Calculations on a neutral Cr vacancy in FeCr2O4 (space group Cmcm) (42-atom cell) with DFT (r2SCAN) yield a mean outward relaxation of the nearest neighbours around the defect of 0.165 angstrom and a largest atomic shift in the host crystal of 0.443 angstrom.
Calculations on a neutral vacancy on the N sublattice in ordered Sc4.5Al1.5N (space group P-3m1, No. 164) (28-atom cell, from the pure elements) with PET-OMat-S (machine-learned potential) yield an energy of formation of 4.6 eV.
With DFT (LDA), we obtain for Cs2U2HfTiTe10 (space group P2/m, No. 10) a density of states within about 0.4 eV of the Fermi energy of 1.037 states/eV per atom, a spin polarization around the Fermi energy of 66.36 % and a largest atomic spin magnetic moment of 1.692 μB.
With CAM-B3LYP, we obtain for P incorporated on the O sublattice in CsRbSn2O3 (space group R-3m, No. 166) (1 in 12) a largest atomic spin magnetic moment of 0.208 μB.
Calculations on tetragonal YNbO4 (space group I41/a) with MACE-MPA-0 (machine-learned potential) yield an average volume per atom of 13 Å³/atom. Experimentally, YNbO4 (C2/c) has a volume of 12.22 Å³/atom (diffraction).
Calculations on a neutral vacancy on the Sc sublattice (site 2 of 3) in Sc5Rh6Ga (space group Immm, No. 71) (24-atom cell, from the pure elements) with DFT (PBEsol) yield an energy of formation of 3.6 eV.
Calculations on Sc incorporated on the Y sublattice (next to 4 Au and 4 Ga) in Y3Au2Ga (space group P4/mmm, No. 123) (1 in 12) with DFT (LDA) yield a density of states within about 0.4 eV of the Fermi energy of 0.693 states/eV per atom.
With DFT (r2SCAN), we obtain for a film, in (101) orientation, of Ba4CaZn (about 8 Å thick (on the ordered crystal's own axes)) a density of states within about 0.2 eV of the Fermi energy of 1.684 states/eV per atom.